ilmenite MgSnO3 / PBEsol / electron effective mass: 0.29 m_e
alpha-Ti (P63/mmc), -1.2% biaxial strain in the (0001) plane / r2SCAN (remark: without LO-TO splitting) / highest zone-center phonon: 167 cm-1
ordered Mg0.5Cd0.5Se (P3m1) / PET-MAD-S 1.6+D3(BJ) (machine-learned potential) / mean lattice thermal conductivity at 300 K: 7.862 W/(m K) / lattice thermal conductivity across the c axis at 300 K: 8.197 W/(m K) / lattice thermal conductivity along the c axis at 300 K: 7.191 W/(m K) / mean lattice thermal conductivity at 300 K with a single isotope of each element: 8.181 W/(m K)
Ag1 Al1 Cu2 (P-6m2) / PBEsol (remark: doubtful: the cell is unstable against strain in DFT) / elastic constant C11: 87.42 GPa / elastic constant C12: 126.3 GPa / elastic constant C13: 83.79 GPa / elastic constant C33: 161.2 GPa / elastic constant C44: 31.39 GPa
L10 PdAu / rVV10 / mean Fermi velocity: 4.753 10⁵ m/s / Drude plasma energy (mean over directions): 6.092 eV / Drude plasma energy (in the basal plane): 6.255 eV / Drude plasma energy (along c): 5.753 eV / resistivity times mean free path, ρλ (mean over directions): 10.01 10⁻¹⁶ Ω m² / resistivity times mean free path, ρλ (in the basal plane): 8.971 10⁻¹⁶ Ω m²
cubic GaSb / r2SCAN / volume: 29 Å³/atom
CdZn3O4 (Cm) / PBEsol / mean distance from the O site to its 4 nearest neighbours: 2.033 Å
Nb2CAs MAX phase (P63/mmc) / PBEsol / volume: 14 Å³/atom
Nb1 Pt1 Ru1 Ti1 (P4mm) / r2SCAN / volume: 16 Å³/atom
wurtzite BP / PET-OMAD-S (machine-learned potential) / shear modulus (Hill average): 137.6 GPa / Young's modulus (Hill average): 321.8 GPa / energy relative to the zinc blende structure: 14.22 meV/atom / Poisson's ratio (Hill average): 0.170 / Vickers hardness (empirical estimate): 20.77 GPa / longitudinal speed of sound in a polycrystal: 10.73 km/s [expt.: BP (F-43m): shear modulus 136 GPa, Young's modulus 324 GPa, Poisson's ratio 0.15 (polycrystal, derived from nanoindentation modulus and X-ray bulk modulus); BP (sphalerite (L.T.), F-43m): microindentation hardness 37 GPa]
ordered Ga0.5Al0.5N (R-3m), under uniaxial strain of +0.8% in the [0001] direction / PBEsol / elastic constant C33: 582.7 GPa / elastic constant C44: 140.9 GPa / energy relative to the unstrained cell: 0.975 meV/atom / uniaxial stress, positive in tension: 4.556 GPa / Poisson's ratio (Hill average): 0.208 / longitudinal speed of sound in a polycrystal: 9.047 km/s
α-GeTe / LDA / theoretical band gap: 0.5 eV [expt.: optical gap 0.8 eV (crystalline, approximate absorption edge, probably Burstein-shifted above the true gap)]